DFT results

NbWMo (space group P3m1) (-2% equibiaxial strain in (0001)) was studied in SCAN, where its V/N equals 16.1 Å^3/atom. Within SevenNet-l3i5 (machine-learned potential), CeB6 (space group Pm-3m) (+0.5% uniaxial strain along [111]) (remark: without LO-TO splitting) is found to have a top zone-centre optical mode of 1362 cm⁻¹. Experimentally, unstrained CeB6 (Pm-3m) has a highest zone-centre phonon of 1271 cm⁻¹ (single crystal, 300 K, Raman scattering). Within GFN1-xTB (tight binding), Ga2AlAs3 (space group Imm2) (-1% biaxial strain in the (001) plane) (remark: without LO-TO splitting) is found to have a top zone-centre optical mode of 332 cm⁻¹. Within PBE+U, NaCoP2O7 (space group C2) is found to have a calculated E_CBM − E_VBM over the mesh k-points only (may exceed the true E_g, taken as 0 if below 0.1 eV) of 1.16 eV. Within PBEsol+D3, Ca2ZnO2Cl2 (space group I4/mmm) is found to have a V/N of 15.6 Å^3/atom. Within DFT-r2SCAN, scandium niobate (ScNbO4) (space group P-4m2) (with the lattice vectors of YNbO4) (remark: doubtful) is found to have an electron effective mass m* of 0.69 m_e. Within DFT-PBEsol, InGaO3 (space group P63/mmc) is found to have an elastic stiffness coefficient c33 of 279.1 GPa, an elastic stiffness coefficient c44 of 92.64 GPa, an isotropic Poisson ratio (VRH) of 0.320, a speed of sound (longitudinal, polycrystalline) of 6.565 km/s, a speed of sound (shear waves, polycrystal) of 3.380 km/s and a θ_D from elastic constants of 498.5 K. Within rev-vdW-DF2, CaSSe4 (space group Pmn21) is found to have a crystallographic density D_x of 3.233 g/cm³, a mean nearest-neighbour distance of 2.437 Å, a lattice parameter along the a axis of 8.061 Å, a b-axis lattice constant of 6.893 Å, a c lattice constant of 7.174 Å and an average distance from the Ca site to its 5 nearest neighbors of 2.962 Å.